Simulation summary

Formula  Space group  System  lab value  Theory  Remark  Valence band maximum below the vacuum level [eV]
Ga2TeSe  R3m, #160  two-dimensional structure, 3-layer  -  HSE06@PBE  doubtful  4.8
wurtzite InAs  -  (10-10) slab, 11.3-Å-thick slab  InAs (F-43m): ionisation energy 5.42 eV  hybrid DFT (HSE06)  -  5.2
Sn2CGe  Pmn21, #31  (100) slab, 7.8-Å-thick slab  -  DFT (r2SCAN)  -  4.6
MgS2  R-3m, #166  (11-20) slab, 9.8-Å-thick slab  -  vdW-DF-cx  -  4.9
BN  P-6m2  sheet, 3 layers  -  DFT-PBEsol  -  5.9
AlCl3  -  sheet  -  PW91  -  7.7
GaAlAs2  P3m1, #156  (11-20) slab, 10.0-Å-thick slab  -  DFT-PBEsol  -  5.3
B1 CdO  -  (001) slab, 9.4-Å-thick slab  -  DFT (r2SCAN)  -  5.0
chalcopyrite CuInS2  -  (110) slab, 3.9-Å-thick slab  CuInS2 (I-42d): ionisation energy 5.05 eV  DFT-PBE  -  5.4
molybdite (MoO3)  -  two-dimensional structure, 2-layer  MoO3 (Pnma): ionisation energy 9.5 eV  rev-vdW-DF2  -  8.7
Zn2PI  R3m  sheet, 1 layer  -  HSE06+D3(BJ)  doubtful  4.4
layered hexagonal AlN  P63/mmc  (11-20) surface, 8.3 Å film  AlN (P63mc): ionisation energy 9.5 eV (air-exposed epitaxial film, unchanged after sputter and anneal, synchrotron ARUPS)  DFT-PBE  -  4.8
vacancy-ordered double perovskite Cs2PbCl6  Fm-3m, #225  (111) slab, 12.5-Å-thick slab  -  r2SCAN+D3(BJ)  -  7.3
SnHfO3  R-3, #148  two-dimensional structure, 1L nanosheet  -  HSE06@PBE  -  6.2
BiSbSeTe2  R3m, #160  two-dimensional structure, 2-layer  -  PBE0@PBE  doubtful  5.3
C  Fd-3m, #227  (111) slab, hydrogen-terminated film, 18.5 Å thick  -  DFT-PBEsol  -  3.4
InGaAlN3  P3m1, #156  (11-20) slab, 6.6-Å-thick slab  -  HSE06@PBE  -  6.3
Na3Cl2Br  P-6m2, #187  (11-20) slab, 8.0-Å-thick slab  -  LAK  -  7.0
MgZnO2  -  (110) film, about 8 Å thick ({100} on the underlying cubic axes)  -  PBE+D3  -  4.5
monoclinic HfO2  P21/c  (001) surface, 13.2 Å film  -  DFT (LDA)  -  7.4
Sn2Pt2S7Se  Cm, #8  two-dimensional structure, 2-layer  -  DFT (LDA)  doubtful  6.5
HfSSe  P2/m, #10  two-dimensional structure, 3-layer  -  DFT (LDA)  -  6.0
B4 ZnO  -  (10-10) slab, 5.6-Å-thick slab  ionisation energy 7.82 eV ((10-10) face)  PBEsol+D3(BJ)  -  5.9
KSnAs  P63mc, #186  (10-10) slab, 3.6-Å-thick slab  -  DFT-PBEsol  -  4.3
zinc-blende GaN  -  (110) slab, 20.7-Å-thick slab  GaN (P63mc): ionisation energy 7.5 eV (p-type; sum of electron affinity and band gap)  optB86b-vdW  -  6.0
InGaPAs  Cm, #8  (010) slab, 6.2-Å-thick slab  -  DFT-PBE  -  5.1
ScAlP2  P3m1  (11-20) surface, 4.0 Å film  -  DFT-PBEsol  -  5.3
Bi2Te3  R-3m, #166  two-dimensional structure, 2-layer  Bi2Te3 (R-3m): ionisation energy 5.3 eV (photoemission threshold)  HSE06@PBE  -  5.1
Ruddlesden-Popper Ba2PbO4  I4/mmm, #139  (001) slab, 13.4-Å-thick slab  -  revPBE+D3(BJ)  -  3.8
WMo2S3Se3  Cm, #8  two-dimensional structure, 1L nanosheet  -  rev-vdW-DF2  doubtful  5.5
YSc2InN4  I-4m2, #119  (100) slab, 11.6-Å-thick slab  -  DFT (LDA)  -  3.8
InTe  C2/m, #12  (010) slab, 8.8-Å-thick slab  -  HSEsol  -  5.4